Calculated properties

Crystal	Symmetry	System	observed	Method	Remark	Result
orthorhombic perovskite YGaO3	-	Cd_Ga defect, 1/8 substitution	-	DD-PBE0	-	calculated widest band gap in the vicinity of the Fermi level 4.257 eV; calculated E_LUMO − E_HOMO 1.284 eV; total magnetization of the cell 1 μ_B; maximum atom-resolved spin moment 0.224 μ_B
Ga8TeSe5S2	P1	-	-	HSE12s	-	calculated widest band gap in the vicinity of the Fermi level 1.446 eV; calculated E_LUMO − E_HOMO 1.446 eV
hexagonal InGaO3	P63/mmc	V substituting for Ga, 1 in 6	undoped InGaO3 (β-Ga2O3 type, C2/m): band gap 3.3 eV (approximate)	DFT-HSE06	-	calculated widest band gap in the vicinity of the Fermi level 1.834 eV; calculated E_LUMO − E_HOMO 1.548 eV; total magnetization of the cell 2 μ_B; maximum atom-resolved spin moment 1.849 μ_B
Rb2HfClBr5	I4mm	-	-	DD-PBE0	-	calculated widest band gap in the vicinity of the Fermi level 5.865 eV; calculated E_LUMO − E_HOMO 5.865 eV
MgMoF6	C2/m	O_F defect (site 1 of 2), 1/24 substitution	-	EV93	-	calculated widest band gap in the vicinity of the Fermi level 3.042 eV; calculated E_LUMO − E_HOMO 0.328 eV
ZrI2 (zirconium diiodide)	-	two-dimensional (2D) nanosheet	-	DFT-HSE06	-	calculated widest band gap in the vicinity of the Fermi level 0.801 eV; calculated E_LUMO − E_HOMO 0.801 eV
rock-salt AgBr	Fm-3m	Cl substituting for Br, 1 in 16	undoped AgBr (Fm-3m): band gap 2.69 eV (4.2 K, optical absorption)	DFT-HSE06	-	calculated widest band gap in the vicinity of the Fermi level 2.025 eV; calculated E_LUMO − E_HOMO 2.025 eV
Ga2AlPSb2	I-4m2	Sn_Sb defect, 1/10 substitution	-	DFT-PBEsol	-	calculated widest band gap in the vicinity of the Fermi level 0.280 eV; calculated E_LUMO − E_HOMO 0.000 eV
Sr3GeO	Imma	Bi_Ge defect, 1/8 substitution	-	DFT-HSE06	-	calculated widest band gap in the vicinity of the Fermi level 0.572 eV; calculated E_LUMO − E_HOMO 0.000 eV
inverse spinel cobalt orthotitanate	Imma	-	Co2TiO4 (alloy, Fd-3m): ordered moment 2.11 μB (for Co, 1.6 K, neutron powder diffraction)	HISS	not the ground state	calculated widest band gap in the vicinity of the Fermi level 3.109 eV; calculated E_LUMO − E_HOMO 3.109 eV; maximum atom-resolved spin moment 2.696 μ_B
InGaN2	Cc	-	In0.5Ga0.5N (alloy, wurtzite, P63mc): band gap 1.75 eV (film, 295 K, optical absorption)	DFT-HSE06	-	calculated widest band gap in the vicinity of the Fermi level 1.608 eV; calculated E_LUMO − E_HOMO 1.608 eV
MoSeTe	P-3m1	neutral Te vacancy (site 2 of 2), 36-atom cell	-	DFT-HSE06	-	calculated widest band gap in the vicinity of the Fermi level 0.457 eV; calculated E_LUMO − E_HOMO 0.457 eV
scheelite-type barium tungstate	I4_1/a	Zr_W defect, 1/8 substitution	-	DFT-HSE06	-	calculated widest band gap in the vicinity of the Fermi level 4.349 eV; calculated E_LUMO − E_HOMO 0.000 eV; total magnetization of the cell 2 μ_B; maximum atom-resolved spin moment 0.466 μ_B
Mg3Nb6O11	P-3m1	Ba_Mg defect (6-fold site), 1/6 substitution	-	GW (G0W0 from r2SCAN)	-	calculated widest band gap in the vicinity of the Fermi level 1.395 eV; calculated E_LUMO − E_HOMO 1.395 eV
Rb2KMnF6	I4/m	-	-	DFT (LDA)	-	calculated widest band gap in the vicinity of the Fermi level 1.446 eV; calculated E_LUMO − E_HOMO 0.556 eV
CsYZnTe3	Cmcm	Ca_Y defect, 1/6 substitution	-	DFT-HSE06	-	calculated widest band gap in the vicinity of the Fermi level 2.108 eV; calculated E_LUMO − E_HOMO 0.000 eV
LuSi2TaO8	I-4m2	neutral V_O defect (site 2 of 2), 36 atoms/cell	-	DD-r2SCANH+SOC	-	calculated widest band gap in the vicinity of the Fermi level 3.650 eV; calculated E_LUMO − E_HOMO 3.650 eV
InGa4AlSb6	Pm	neutral Al-on-Sb antisite (site 5 of 6), 24-atom cell	-	r2SCAN+D4	-	calculated widest band gap in the vicinity of the Fermi level 0.340 eV; calculated E_LUMO − E_HOMO 0.000 eV
M-YTaO4	C2/c	Sr substituting for Y, 1 in 4	undoped YTaO4 (C2/c): optical gap 5.0 eV (single crystal, absorption edge from Tauc plots of polarized transmittance)	WC	-	calculated widest band gap in the vicinity of the Fermi level 4.050 eV; calculated E_LUMO − E_HOMO 0.000 eV
Cu2Ga2Se3Te	C2	In_Ga defect, 1/8 substitution	-	DFT-HSE06	-	calculated widest band gap in the vicinity of the Fermi level 1.265 eV; calculated E_LUMO − E_HOMO 1.265 eV
Sr3Ga2As4	C2/c	neutral Ga vacancy, 36-atom cell	-	evGW0@r2SCAN	-	calculated widest band gap in the vicinity of the Fermi level 0.644 eV
chalcopyrite copper aluminum sulfide	-	Li_Cu defect, 1/10 substitution	undoped CuAlS2 (I-42d): band gap 3.45 eV	r2SCAN+D3(BJ)-ATM	-	calculated widest band gap in the vicinity of the Fermi level 2.307 eV; calculated E_LUMO − E_HOMO 2.307 eV
RbKAgP	P21/m	neutral P vacancy, 32-atom cell	-	DFT-PBEsol	-	calculated widest band gap in the vicinity of the Fermi level 0.943 eV; calculated E_LUMO − E_HOMO 0.000 eV
Sb2AsSe2	C2/m	P substituting for Sb (3-fold site), 1 in 12	-	HSE06+D3(BJ)	-	calculated widest band gap in the vicinity of the Fermi level 0.403 eV; calculated E_LUMO − E_HOMO 0.403 eV
Ga4As3Sb	I-42m	-	GaAs0.75Sb0.25 (alloy, F-43m): band gap 1.08 eV (film, 300 K, photoemission)	r2SCAN+D3(BJ)	-	calculated widest band gap in the vicinity of the Fermi level 0.738 eV; calculated E_LUMO − E_HOMO 0.738 eV
Mg2AgInS4	I-42m	Bi_S defect, x_Bi = 5%	-	r2SCAN+D4	-	calculated widest band gap in the vicinity of the Fermi level 0.731 eV; calculated E_LUMO − E_HOMO 0.731 eV
InGaMgO4	R3m	neutral Mg-on-Ga antisite, 28-atom cell	-	DFT-PBEsol	-	calculated widest band gap in the vicinity of the Fermi level 2.088 eV; calculated E_LUMO − E_HOMO 0.000 eV
BaBS3	P1	neutral V_S defect (site 1 of 6), 30 atoms/cell	-	DFT-r2SCAN	-	calculated widest band gap in the vicinity of the Fermi level 1.739 eV; calculated E_LUMO − E_HOMO 1.739 eV
InSb (indium(III) antimonide)	P3m1	As_In defect, 1/18 substitution	undoped InSb (zincblende, F-43m): band gap 0.17 eV (300 K)	r2SCANh	-	calculated widest band gap in the vicinity of the Fermi level 0.530 eV; calculated E_LUMO − E_HOMO 0.530 eV; total magnetization of the cell 0.000 μ_B; maximum atom-resolved spin moment 0.000 μ_B
Cd5Zn2S6Se	R3m	neutral Zn_Cd defect (site 3 of 5), 42 atoms/cell	-	r2SCAN+rVV10	-	calculated widest band gap in the vicinity of the Fermi level 1.496 eV; calculated E_LUMO − E_HOMO 1.496 eV
Mg3Cd2Zn3S8	Pm	P substituting for S (site 6 of 8), 1 in 16	-	B3PW91	doubtful: a missing or small moment may come from starting with too little spin, or none	calculated widest band gap in the vicinity of the Fermi level 2.360 eV; calculated E_LUMO − E_HOMO 0.000 eV; total magnetization of the cell 0.000 μ_B; maximum atom-resolved spin moment 0.000 μ_B
CdInAsS	R3m	Zn_Cd defect, 1/7 substitution	-	DD-r2SCANH	-	calculated widest band gap in the vicinity of the Fermi level 1.069 eV; calculated E_LUMO − E_HOMO 1.069 eV